First-principles data

Calculations on Ga2SiSe (space group I-42d) with HSE yield an average volume per atom of 23.1 Å^3/atom.
With SevenNet-0 (machine-learned potential), we obtain for BaMg2P2O8 (space group P-3) an average volume per atom of 15.8 Å^3/atom.
Calculations on monoclinic ruthenium nickel aluminum germanide (Ru4NiAl2Ge3) (space group Cm, monoclinic) with HSE yield an average volume per atom of 13.0 Å^3/atom.
Calculations on hexagonal francium rubidium antimonide (Fr2RbSb) (space group P63/mmc, hexagonal) with r²SCAN yield an average volume per atom of 55.6 Å^3/atom.
Calculations on tetragonal Mg-Zr compound Mg4Zr5 (space group I4/mmm, tetragonal) with GGA-PBEsol yield an average volume per atom of 21.7 Å^3/atom.
Calculations on monoclinic Sn2S3Se (space group Cm, monoclinic) with r²SCAN+D3(BJ) yield an average volume per atom of 23.8 Å^3/atom.
With HSE03, we obtain for triclinic Nb-Au compound Nb5Au (space group P-1, triclinic) an average volume per atom of 17.8 Å^3/atom.
Calculations on Sr2CeO4 (space group Pbam) with GGA-PBEsol yield an average volume per atom of 16.0 Å^3/atom.
With PET-OMat-S (machine-learned potential), we obtain for cubic Ag-Al compound AgAl (space group Fd-3m, cubic) an average volume per atom of 16.8 Å^3/atom. Experimentally, AgAl (R-3m) has a volume of 17.18 Å³/atom (diffraction).
With r²SCAN, we obtain for Rh2CoRu5Ni4 (space group Cm) an average volume per atom of 12.5 Å^3/atom.
With r²SCAN, we obtain for tetragonal La-Ag-Al-In compound LaAg2AlIn (space group P4/mmm, tetragonal) an average volume per atom of 23.1 Å^3/atom.
With GGA-PBEsol, we obtain for Sr3Lu4O9 (space group R3) an average volume per atom of 15.2 Å^3/atom.
With HISS, we obtain for orthorhombic Hf4Ti2Si3Ge (space group Amm2, orthorhombic) an average volume per atom of 17.1 Å^3/atom.
Calculations on W2O3IBr3 (space group Cm) with r²SCAN+rVV10 yield an average volume per atom of 23.5 Å^3/atom.
Calculations on In2Al2BAs4P (space group Cm) with r²SCAN yield an average volume per atom of 22.2 Å^3/atom.
With HSEsol, we obtain for Y4In3GaAl8 (space group I4/mmm) an average volume per atom of 19.9 Å^3/atom.